First-principles data

r2SCAN gives ZrO₂ (C2/m, No. 12) (constrained to the SnO₂ lattice) a static dielectric constant ε_0 of 14.2. Experimentally, unstrained ZrO2 (phase not stated) has a static permittivity of 25.
r2SCAN+D3(BJ) predicts that SrHfAs₂O₈ (P3̄m1, No. 164) (remark: without LO-TO splitting) has a highest phonon wavenumber at q = 0 (without LO–TO splitting) of 1013 1/cm.
PBEsol gives MgZnGeO₄ (Imma, No. 74) a static dielectric constant ε_0 of 11.2.
HSE06 gives AgRuAu₂ (I4̄m2, No. 119) a shear sound speed (polycrystalline) of 1.458 km/s and a θ_D^el of 191.2 K.
TASK predicts that SrPbSO₆ (P312, No. 149) (remark: doubtful) has a harmonic mean of the directional hole effective masses of 5.056 m_e.
PET-OMAD-S (machine-learned potential) predicts that PdTe2 (P-3m1) has an incompressibility of 76 GPa. Experiment gives PdTe2 (P-3m1) a bulk modulus of 62.9 GPa (trigonal layered CdI2-type, powder, 300 K, high-pressure XRD).
BEEF-vdW gives SrMnAs (P4/nmm, No. 129) (remark: not the ground state) an E_form of -0.54 eV per atom.
PBEsol predicts that MgPdCuSi (F4̄3m, No. 216) has an elastic tensor component C44 of 47.96 GPa, a Poisson's ratio ν_H in the Hill approximation of 0.400, an isotropic aggregate V_P of 5.019 km/s, a shear sound speed (polycrystalline) of 2.045 km/s and a θ_D^el of 287.9 K.
PBEsol+DMFT predicts that MnCoNi₄ (Pmm2, No. 25) has a highest long-lived on-site d-electron moment in the paramagnetic (PM) phase of 3.385 μB and a largest equal-time local magnetic moment of any d shell of 3.582 μB.
PET-MAD-S 1.6+D3(BJ) (machine-learned potential) gives RbKCdTe2 (I-4m2) an E_form of -0.86 eV per atom.
MACE-MPA-0 (machine-learned potential) predicts that Sc₃GaO (P6₃/mmc, No. 194) has a lowest ω_opt(Γ) (< 0 if imaginary) of 53.38 1/cm.
HISS predicts that Ga2GeS (I-42d) has a theoretical bandgap of 2.02 eV.
SCAN gives VH (Cccm, No. 66) a density of states within about 0.2 eV of the Fermi energy of 0.288 states/eV per atom and a mean magnitude of the group velocity on the Fermi surface of 4.623 10⁵ m/s.
PBEsol predicts that LuPd₂Ag (P4/mmm, No. 123) has an elastic tensor component C13 of 117.8 GPa, an elastic tensor component C33 of 197.8 GPa, an elastic tensor component C44 of 65.71 GPa, a Poisson's ratio ν_H in the Hill approximation of 0.332, an isotropic aggregate V_P of 4.149 km/s and a shear sound speed (polycrystalline) of 2.080 km/s.
PBEsol gives ordered Mg₀.₂₅Zn₀.₇₅O (I4̄2m, No. 121) (-0.5% axial strain in the [100] direction) an atomic volume of 11.8 Å3/atom.
HSE06 predicts that PbCdSe₂ (R3̄m, No. 166) (+2% axial strain in the [0001] direction) has a theoretical smallest direct gap of 1.387 eV.
PBEsol gives monoclinic AlNbO₄ a lowest ω_opt(Γ) (< 0 if imaginary) of 120.1 1/cm, a mean high-frequency relative permittivity of 4.192 and a n_∞ (orientational average) of 2.047.
r2SCAN predicts that Rb2KIrO6 (Fm-3m) has an E_form of -1.09 eV per atom.
LDA gives SrHgIn₂Ge (I4mm, No. 107) (ε_biax = -1.6% in the (110) plane) a theoretical bandgap of 0.00 eV.
PET-MAD-S 1.6 (machine-learned potential) gives SrCu₂SiS₃Se (P1, No. 1) an E_form of -1.02 eV per atom.
MACE-MPA-0 (machine-learned potential) gives Zr₂NS (P6₃/mmc, No. 194) an atomic volume of 15.2 Å3/atom.
HSE06 predicts that In6N2P2SbAs (P1) (remark: doubtful: it includes the strain energy of another functional's geometry) has a mixing enthalpy with respect to Cm In₃NPAs and Cm In₃NPSb of 4.927 meV/atom.
r2SCAN predicts that AgAlSe₂ (R3̄m, No. 166) has an atomic volume of 23.2 Å3/atom. Measurements on AgAlSe2 (I-42d) find a volume of 23.83 Å³/atom (diffraction).
PBEsol gives Na₂HgBr₂Cl₂ (Cmmm, No. 65) a maximum phonon frequency at Γ (simulation cell) of 194.8 1/cm.